compound & symmetry & case & lab value & method & remark & result \\
\hline
ReAlSi & P4/nmm & - & - & PET-OMAD-S (machine-learned potential) & - & E_f -0.51 eV per atom \\
Mg2TiO4 & No. 74 & - & - & r²SCAN+D3(BJ) & - & volume per atom 10.6 A^3/atom \\
KLi2As & R3m & - & - & DFT-PBEsol & - & E_f -0.57 eV per atom \\
AlGaB2Sb3As & Pm & - & - & TASK & - & harmonic mean of the directional hole effective masses 0.187 m₀ \\
Zn2SiO4-III & No. 62 & -0.5% biaxial strain parallel to (010) & unstrained Zn2SiO4 (willemite, R-3): refractive index = 1.691 (at 589 nm) & DFT (r2SCAN) & - & lowest Γ-point phonon frequency excluding acoustic modes (imaginary reported as negative) 67.71 cm^-1; mean high-frequency relative permittivity 3.004; directionally averaged long-wavelength refractive index 1.733 \\
W2AlC & P63/mmc & -2.25% biaxial strain in the (10-10) plane & - & HSE12s & - & volume per atom 12.7 A^3/atom \\
YTeF & No. 63 & - & - & DFT-PBEsol & - & calculated density 5.429 g cm⁻³; mean nearest-neighbour (NN) spacing 2.525 Å; length of lattice vector a 5.997 Å; unit-cell edge length b 11.61 Å; lattice constant c 4.137 Å; ⟨d⟩ from the Te site to its 5 NNs 3.115 Å \\
CaSn2Sb & P4/mmm & - & - & r²SCAN+D3(BJ) & doubtful & average Fermi velocity 7.494 10⁵ m/s \\
GaBAs2 & No. 156 & +2.4% biaxial strain parallel to (0001) & - & DFT (r2SCAN) & - & energy relative to the unstrained structure 13.73 meV atom⁻¹; mean in-plane stress σ∥ (positive = tensile) 4.822 GPa \\
AlGaSSe2 & R3m & - & - & rVV10 & - & elastic stiffness coefficient c33 54.51 GPa; elastic stiffness coefficient c44 10.19 GPa; Hill-averaged Poisson ratio 0.283 \\
SrCaBi3 & No. 15 & - & - & DFT (r2SCAN) & - & DOS within ~0.4 eV of EF 0.396 states/eV per atom; shear modulus (VRH average) 16.14 GPa; E_VRH 42.58 GPa; maximum zone-centre vibrational frequency of the computational cell 153.1 cm^-1; mixing energy relative to Ca2Bi3 and Sr2Bi3 in the Immm structure 9.519 meV atom⁻¹; Hill-averaged Poisson ratio 0.319 \\
L12 PdCu3 & Pm-3m & - & - & DFT (LDA) & without LO-TO splitting & maximum zone-center phonon frequency (no LO-TO splitting) 261 cm^-1 \\
BeGePAs & No. 24 & - & - & optPBE-vdW & - & harmonic mean of the directional hole effective masses 0.216 m₀; maximum zone-centre vibrational frequency of the computational cell 553.1 cm^-1 \\
BaSr3Cu2O4Se2 & No. 107 & - & - & DFT-PBEsol & - & DOS within ~0.4 eV of EF 0.344 states/eV per atom; shear modulus (VRH average) 39.70 GPa; E_VRH 100.6 GPa; maximum zone-centre vibrational frequency of the computational cell 518.5 cm^-1; mixing energy relative to Ba2CuO2Se and Sr2CuO2Se in the P4/mmm structure 4.626 meV atom⁻¹; Hill-averaged Poisson ratio 0.267 \\
ZrTi2Te6 & No. 162 & - & - & BEEF-vdW & - & E_f -0.73 eV per atom \\
AlRuGa & No. 63 & - & - & DFT-PBEsol & - & lowest Γ-point phonon frequency excluding acoustic modes (imaginary reported as negative) 129.6 cm^-1 \\
MgGa2S4 & No. 63 & - & - & SevenNet-0 (machine-learned potential) & - & K0 76 GPa \\
BaS3 & Aea2 & -1.2% uniaxial strain along [010] & BaS3 (P-421m): optical gap = 2.6 eV (give or take 0.1, at room temperature, from a Tauc plot of transmittance, on a polycrystalline film) & GLLB-SC & - & calculated direct band gap 2.421 eV \\
AgNi4Zn5 & P4/mmm & - & - & LAK & - & DOS within ~0.2 eV of EF 0.326 states/eV per atom \\
ScSeCl & No. 186 & - & - & DFT (LDA) & - & calculated electronic band gap 1.93 eV \\
FeIr2Rh & No. 119 & P = 4 GPa & - & DFT (LDA) & - & net magnetization 0.34 Bohr magnetons per atom \\
Rb2CdF2I2 & No. 139 & - & - & r²SCAN+D3(BJ) & - & εs 7.1 \\
Ba4N2HI & No. 166 & - & - & hybrid DFT (HSE06) & - & calculated direct band gap 2.056 eV; harmonic mean of the directional hole effective masses 1.369 m₀; shear modulus (VRH average) 18.62 GPa; E_VRH 47.68 GPa; elastic stiffness coefficient c11 64.70 GPa; elastic stiffness coefficient c12 27.83 GPa \\
Pt2CoAl3 & P4/mmm & - & - & DFT (r2SCAN) & - & length of lattice vector a 2.831 Å; lattice constant c 9.981 Å; calculated density 11.00 g cm⁻³; mean nearest-neighbour (NN) spacing 2.567 Å; shortest center-to-vertex distance in the Co coordination polyhedron 2.462 Å; distance from cobalt to the furthest atom in its first coordination sphere 2.462 Å \\